## SrPtIn2 in Cmcm, (001) surface, 8.0 Å film
GGA-PBEsol results
workfunction: 3.5 eV

## GeMgO₆SiZn in R3, neutral antisite Ge on the Mg sublattice, 40-atom supercell, elemental reference states
r²SCAN results
remark: doubtful: it includes the strain energy of another functional's geometry
formation enthalpy: 5.8 eV

## In6Al2As5PSb2 in Imm2
LDA results
mean atomic volume: 28 Å³ per atom

## Pd(110) in Fm3̄m, thickness t = 12.3 Å
optB88-vdW results
electronic DOS in a window of about ±0.2 eV centered on the Fermi energy: 2.213 states/eV per atom

## AuBr in Fddd, (110) biaxial strain, ε_∥ = +2%
GGA-PBE results
lattice constant a: 9.254 Å
cell length b: 10.14 Å
unit-cell parameter c: 11.05 Å

## Bi₂Te₃ in R3̄m
rev-vdW-DF2 results
mean atomic volume: 35 Å³ per atom
experimental value: volume = 33.95 Å³/atom (diffraction)

## BrC₂IY₂ in Cm, nanosheet, 1-layer slab
LDA results
remark: doubtful: it includes the strain energy of another functional's geometry
E_form: -1.2 eV per atom

## FeI2 in P-3m1, sheet, 2 layers
r²SCAN+rVV10 results
remark: not the ground state
net magnetization: 1.3 Bohr magnetons per atom

## Hg₂Mg(001) in C2/m, thickness t = 6.8 Å
GGA-PBE results
electronic DOS in a window of about ±0.2 eV centered on the Fermi energy: 0.367 states/eV per atom

## CSi₃ in Pmn2₁
MEAM (force field) results
mean atomic volume: 15 Å³ per atom

## Ge₂S₂SeSn₂Te in Pm
rev-vdW-DF2 results
E_form: -0.3 eV per atom

## Ag₂NiSn, slab model of the (100) surface, thickness: approx. 9 Å, indexing: ordered cell, substitution: Cu for outermost Ni
GGA-PBEsol results
workfunction: 4.7 eV